Computed values

A-neodymium oxide by PBE => calculated band gap 0.00 eV; vs measured: band gap = 4.4 eV
AgCu2Ni (space group R-3m) by PBE => mean density of states in a window of roughly ±0.2 eV centred on E_F 0.547 states/eV per atom, average v_F 5.333 10⁵ m/s
cubic perovskite lead zirconate by LDA => V/N 13.9 Å³/atom; vs measured: PbZrO3 (Pbam): volume = 14.27 Å³/atom (100 K, diffraction)
antiperovskite AlCSc3 by PBE => polycrystalline Poisson's ratio ν (Hill average) 0.174, polycrystalline longitudinal sound velocity 8.243 km/s, polycrystalline transverse sound velocity 5.181 km/s, Debye temperature (elastic) 644.6 K
cesium dichloroiodide (CsICl2) (space group R-3m), [0001], [1-100] shear strain component = +3% by PBE+D3 (remark: without LO-TO splitting) => maximum zone-center phonon frequency (no LO-TO splitting) 248 1/cm
ordered Ba0.5Ca0.5ZrO3 (space group I-42m) by MACE-MPA-0 (machine-learned potential) (remark: without LO-TO splitting) => maximum zone-center phonon frequency (no LO-TO splitting) 745 1/cm
BiSbTe3 (space group P21/m) by PET-OMAD-S+D3(BJ) (machine-learned potential) => formation energy per atom -0.17 eV atom⁻¹
BiO2TeY (space group I4mm) by SevenNet-l3i5 (machine-learned potential) => C44 14.32 GPa, polycrystalline Poisson's ratio ν (Hill average) 0.319, polycrystalline longitudinal sound velocity 3.647 km/s, polycrystalline transverse sound velocity 1.882 km/s, Debye temperature (elastic) 229.4 K
AlMg (space group P2/m), +1% axial strain in the [001] direction by PBEsol (remark: doubtful) => energy relative to the unstrained structure 0.244 meV atom⁻¹
zinc blende gallium phosphide (space group F-43m), constrained to the AlP lattice by r2SCAN (remark: without LO-TO splitting) => maximum zone-center phonon frequency (no LO-TO splitting) 353 1/cm; vs measured: unstrained GaP (F-43m): highest zone-centre phonon = 366 cm⁻¹ (300 K, infrared reflectivity)
Cl3Cs2GeI3 (space group R3m) by SevenNet-l3i5+D3(BJ) (machine-learned potential) (remark: without LO-TO splitting) => maximum zone-center phonon frequency (no LO-TO splitting) 282 1/cm
ordered Al0.5Ga0.5BN2 (space group Amm2), +2% axial strain in the [001] direction by HSE06@PBE => calculated min. direct gap 4.663 eV
ordered Ni3Ga0.5Al0.5 (space group P4/mmm) by PBEsol => mean density of states in a window of roughly ±0.2 eV centred on E_F 0.911 states/eV per atom, spin polarisation in the vicinity of the Fermi level -40.42 %, highest spin magnetic moment among all atomic sites 0.249 μB
Ge3Sn2C3 (space group P3m1), at 6 GPa by rev-vdW-DF2 => volume change -7.015 %
O2PbSeTi (space group P4/mmm) by MACE-MPA-0 (machine-learned potential) => formation energy per atom -1.68 eV atom⁻¹
ordered Sn0.5Si0.5O2 (space group C2), (100) biaxial strain, ε_∥ = +3%, ε_⊥ = 0 by PBE => energy relative to the unstrained structure 4.916 meV atom⁻¹, mean biaxial stress (tension positive) 1.638 GPa
Nb2O5 (space group Pbam) by r2SCAN (remark: doubtful) => direction-averaged hole mass m_h (harmonic mean) 4.020 m_e
ordered CoRuGe0.5Si1.5 (space group Pm) by SevenNet-l3i5 (machine-learned potential) => bulk elastic modulus 185 GPa
Ir2CoAl (space group P3m1) by PBEsol => c-axis Drude plasma frequency 4.176 eV, ⟨ρλ⟩ (orientational average) 7.862 10⁻¹⁶ Ω m², basal-plane resistivity scaling figure of merit (ρ_0λ) 7.204 10⁻¹⁶ Ω m², bulk resistivity × MFP, c direction 9.620 10⁻¹⁶ Ω m²
AlInNSb (space group Pm) by optB88-vdW (remark: doubtful: it includes the strain energy of another functional's geometry) => formation energy per atom -0.26 eV atom⁻¹
ScCu2InO4 (space group P-3m1) by SevenNet-l3i5 (machine-learned potential) => frequency of the lowest Γ-point optical mode (negative values denote imaginary frequencies) 45.08 1/cm
TiSSe, sheet by PBE+SOC => mean density of states in a window of roughly ±0.2 eV centred on E_F 0.259 states/eV per atom
GeO8Si2W (space group Pm) by PBE => formation energy per atom -2.11 eV atom⁻¹
silver indium telluride (AgInTe2) (space group I-42d) by AM05 (remark: doubtful: it includes the strain energy of another functional's geometry) => total energy with respect to the R3m structure -52.20 meV atom⁻¹
cesium thallium trichloride (CsTlCl3) (space group Fm-3m), +1% axial strain in the [111] direction by r2SCAN => V/N 34.9 Å³/atom
TaWN (space group P3m1), on the lattice of TaWC by PW91 => mean density of states in a window of roughly ±0.2 eV centred on E_F 0.625 states/eV per atom, average v_F 5.827 10⁵ m/s
Zn6PAs3 (space group R-3m) by PBEsol => formation energy per atom 0.06 eV atom⁻¹
CuPt-ordered InP0.5As0.5 (space group R3m) by SevenNet-l3i5 (machine-learned potential) => total energy with respect to the P3m1 structure -0.35 meV atom⁻¹
InGa2P3 (space group Imm2) by PBE => m_e* 0.08 m_e
Al6As2PSb3 (space group P31m) by SevenNet-l3i5 (machine-learned potential) => formation energy per atom -0.31 eV atom⁻¹
Fe3Pd3Pt2 (space group P-4m2) by EAM (force field) => G_VRH 59.02 GPa, Hill Young's modulus E_H 162.2 GPa, C11 262.6 GPa, C12 197.1 GPa, C13 193.1 GPa, C33 243.3 GPa
AgIn (space group P-6m2) by PBEsol => ρ 9.285 g/cm^3, average nearest-neighbour interatomic distance 2.925 Å, unit-cell edge length a 3.177 Å, lattice parameter c 4.557 Å, average nearest-neighbor distance at the 12-coordinate In site 3.051 Å